Calculated properties

Q: What does PBE give for tetragonal HfSrZn2 in P4/mmm (-1% strain applied along the [001] axis)?
A: The V/N is 22.5 A^3/atom.

Task: estimate the r2SCAN result for NiAs-type CrTe in P63/mmc (+2% uniaxial strain along [11-20]).
Answer: V/N 23.9 A^3/atom
Experimentally, unstrained CrTe (P63/mmc) has a volume of 21.31 Å³/atom (diffraction).

Q: What does PBE+D3(BJ) give for Hf3S4Se2 in P-3m1 (P-3m1 order with 17% unlike pairs)?
A: The V/N is 22.4 A^3/atom.

Q: What does r2SCAN give for cubic HgMgNaNd in F-43m (-1% strain applied along the [001] axis) (remark: not the ground state)?
A: The V/N is 27.6 A^3/atom.

Q: What does PBE give for cubic FeMo4Se8 in F-43m?
A: The V/N is 20.6 A^3/atom.

Q: What does EAM (force field) give for tetragonal Al6Co2Pt in P4/mmm (under an applied pressure of 6 GPa) (remark: doubtful: it relaxed to a cell whose proportions differ from the given one's by over 8%)?
A: The V/N is 16.0 A^3/atom.

Task: estimate the GFN1-xTB (tight binding) result for CuPt-ordered AsIn2P in R3m (-2% (0001) biaxial strain).
Answer: V/N 26.6 A^3/atom

Task: estimate the PBEsol result for Hf3TiO8 in P-4m2.
Answer: V/N 10.6 A^3/atom

Task: estimate the rev-vdW-DF2 result for Pb8S3Se5 in Pm.
Answer: V/N 28.3 A^3/atom

Task: estimate the PBE+D3(BJ) result for tetragonal MgPb in P4/mmm.
Answer: V/N 24.9 A^3/atom

Q: What does PET-OMat-S (machine-learned potential) give for tetragonal CoLiO2 in P4/mmm?
A: The V/N is 8.5 A^3/atom.
Experimentally, CoLiO2 (R-3m) has a volume of 8.04 Å³/atom (298 K, diffraction).

Task: estimate the r2SCAN result for tetragonal BaO6SrTi2 in P4/mmm (-2.4% strain applied along the [100] axis).
Answer: V/N 12.2 A^3/atom